Simulation summary

PBEsol predicts that TlSe-type In₀.₅Ga₀.₅Se (input structure in space group P4/ncc) has a V/N of 25 Å³/atom. HSE06+BSE gives C5N4 (space group R3c) an electron–hole binding energy of the lowest direct excitonic state of 3.297 eV, an energy of the first bright exciton of 5.396 eV and a refractive index at 589 nm including excitonic effects of 1.665. r²SCAN+D3(BJ) gives C₃H₆N₈O₆ (space group P1̄, triclinic) (external pressure of 2 GPa) a V/N of 9 Å³/atom. In experiments on C3H6N8O6 (P-1) at ambient pressure, the volume is 10.13 Å³/atom (298 K, diffraction). PBEsol gives Ba1 Ca1 Mn1 O4 (space group Fmm2, orthorhombic) (remark: doubtful: it relaxed to a cell whose proportions differ from the given one's by over 8%) a V/N of 13 Å³/atom. HSE12s predicts that hexagonal WC (space group P6̄m2, hexagonal) has a calculated band gap of 0.0 eV. When WC (P-6m2) is measured, the band gap is 0 eV (a metal, no gap). PET-OMat-S (machine-learned potential) predicts that Ba1 Ca1 Fe1 O6 Sr1 (space group P4₂/mmc, tetragonal) has a max. Γ phonon freq. (computed cell) of 642.6 1/cm and a total energy with respect to the F4̄3m-ordered phase of -2.102 meV/atom. PBEsol predicts that As3 Ge2 P1 Zn2 (space group C2, monoclinic) has a formation enthalpy of -0.1 eV/atom. revTPSS gives Ga1 La2 Ru2 Si1 (space group P4mm, tetragonal) a DOS within ~0.2 eV of EF of 0.825 states/eV per atom. PBEsol gives As3 Cs1 Zn4 (space group P4/mmm, tetragonal) a V/N of 22 Å³/atom. Measurements on As3 Cs1 Zn4 (P4/mmm) find a volume of 23.08 Å³/atom (200 K, diffraction). r2SCAN gives C1 Ge10 Si1 (space group Cm, monoclinic) (external pressure of 1 GPa) a V/N of 20 Å³/atom. LDA predicts that Pb3 Se4 Sn3 Te2 (space group C2/m, monoclinic) (remark: doubtful: it includes the strain energy of another functional's geometry) has a formation enthalpy of -0.4 eV/atom. PET-OMat-S (machine-learned potential) gives Al3 Ir2 Rh4 Sn3 (space group Pmmm, orthorhombic) a formation enthalpy of -0.6 eV/atom. PBEsol+SOC gives Al2 Fe7 (space group P3̄m1, trigonal) (external pressure of 10 GPa) a magnetic moment per atom of 1.4 μ_B/atom. PBEsol gives VRuCu2 (space group P4/mmm) (remark: without LO-TO splitting) a highest-frequency Γ mode without LO–TO splitting of 266 1/cm. r2SCAN gives Pd1 Pt6 Sn4 (space group P3m1, trigonal) (remark: doubtful: it includes the strain energy of another functional's geometry) a formation enthalpy of -0.4 eV/atom. r²SCAN+rVV10 gives C₁₂H₈AgN₅O₃ (space group C2, monoclinic) (external pressure of 1.5 GPa) an effective mass of electrons of 1.96 mₑ.